First-principles data

At the DFT (LDA) level, Pb4H6Cl10Si4 [P-1] (-3.6% uniaxial strain along [100]) (remark: doubtful) shows a hole mass (harmonic mean over directions) of 4.899 m_e. According to vdW-DF2, Fe₃Co₃Pd₄ [P3m1] has a density of states within about 0.2 eV of the Fermi level of 1.063 states/eV per atom, a spin polarisation near the Fermi level of -54.08 % and a largest spin moment on one atom of 2.722 μB. At the BEEF-vdW level, r-BS [R-3m] shows a volume of 14.6 Å³/atom. According to MACE-MPA-0 (machine-learned potential), InPS₂ [R-3m] has a volume of 23.3 Å³/atom. According to MEAM (force field), VPd₃ [P6₃/mmc] has an elastic constant C44 of 51.16 GPa, a Poisson's ratio (Hill average) of 0.367, a longitudinal speed of sound in a polycrystal of 5.370 km/s, a transverse speed of sound in a polycrystal of 2.458 km/s and an elastic Debye temperature of 338.2 K. Experiment gives VPd3 (I4/mmm) a longitudinal speed of sound of 5.137 km/s (polycrystal, ultrasonic) and a transverse speed of sound of 2.664 km/s (polycrystal, ultrasonic). According to DFT (PBEsol), AgSc2CSn [P4/mmm] (on the lattice of MgSc2CSn) has a bulk modulus of 101 GPa. According to HISS, ScSb [P6₃/mmc] (started as NiAs type) has a calculated band gap of 0.00 eV. According to PET-OMat-S (machine-learned potential), V₁₁Co [Immm] (+2.4% uniaxial strain along [001]) has an energy relative to the unstrained cell of 1.134 meV/atom and a uniaxial stress, positive in tension of 1.242 GPa. According to DFT (r2SCAN), WTi₃O₈ [Immm] (-1.2% biaxial strain in the (001) plane) has a longest distance from W to its first shell of neighbours of 1.978 Å and a strain normal to the (001) plane of 0.566 %. According to DFT (PBEsol), Li3PSe4 [Pmn21] has a mean electron mass of 0.63 m_e. According to SOGGA, Pt₅Cu₂Al₇ [Cmmm] (-2.4% biaxial strain in the (001) plane, other dimensions held) has a density of states within about 0.4 eV of the Fermi level of 0.229 states/eV per atom and a mean in-plane stress, positive in tension of -10.95 GPa. According to DFT (LDA), Sc₂MnCuC [P4/mmm] (remark: not the ground state; doubtful) has an energy of formation of -0.28 eV/atom. At the DFT (PBEsol) level, MnFe₃PtNi₃ [Cm] (remark: not the ground state) shows an energy of formation of 0.02 eV/atom. According to rev-vdW-DF2+U+SOC, NpCo₂Ge₂ [I4/mmm] has a net moment of 0.01 μB/atom. At the DFT (PBEsol) level, Tl₂S₅ [C2/m] shows an energy of formation of -0.10 eV/atom. According to hybrid DFT (HSE06), Zr₄Nb₅ [P-3m1] has a density of states within about 0.2 eV of the Fermi level of 0.863 states/eV per atom. At the WC level, Sr2Pt6Sn [C2/m] shows a density of states within about 0.2 eV of the Fermi level of 0.399 states/eV per atom. According to mBJ, SnCdSSe [P2/m] has a median energy of the optical transitions of 3.635 eV. According to MACE-MPA-0 (machine-learned potential), SrSi₄O₉ [C2] has a lowest optical phonon at the zone centre (negative if imaginary) of 70.28 cm⁻¹. According to PET-OMat-S (machine-learned potential), NiFe [Pm-3m] has an energy of formation of 0.08 eV/atom. According to HSE06@PBE, SiO2 [P6222] has a calculated band gap of 7.45 eV. When SiO2 (phase not stated) is measured, the band gap is 9.0 eV (indirect). At the hybrid DFT (HSE06) level, C₁₄H₂₄N₂NiO₁₅P₄ [C2/c] (-1% biaxial strain in the (001) plane) shows a calculated band gap of 4.09 eV. According to hybrid DFT (HSE06), double perovskite Ba₂MgWO₆ has a calculated smallest direct gap of 4.424 eV. At the rev-vdW-DF2 level, Zn₂Sc₂S₂Se₃ [P-3m1] shows a volume of 23.5 Å³/atom. At the PET-OMat-S (machine-learned potential) level, YTiTaO₆ [P4₂nm] (remark: without LO-TO splitting) shows a top optical phonon of 789 cm-1. At the DFT (r2SCAN) level, ordered CdSe₀.₂Te₀.₈ [I-4] (+6.75% shear strain between [110] and [001]) shows a mean distance to the nearest neighbour of 2.749 Å, a shortest distance from Cd to its first shell of neighbours of 2.667 Å and a longest distance from Cd to its first shell of neighbours of 2.867 Å. At the HSE12 level, Mg3Zn4Se7 [R3m] shows a volume of 24.4 Å³/atom. At the DFT (PBEsol) level, TiFe₂CoNi [P4mm] shows an energy of formation of -0.03 eV/atom. According to DFT (PBEsol), Cr2PdCu [P4/mmm] has a density of states within about 0.4 eV of the Fermi level of 1.019 states/eV per atom and a largest spin moment on one atom of 2.077 μB. According to hybrid DFT (HSE06), Mn₂GeBr₆ [P-31m] has a largest spin moment on one atom of 4.561 μB. According to BLYP, HfTi3O8 [Immm] (+1.6% uniaxial strain along [100]) has a mean electron mass of 1.06 m_e. According to hybrid DFT (HSE06), GeSiO4 [I41md] (+3% biaxial strain in the (001) plane) has a calculated smallest direct gap of 4.961 eV.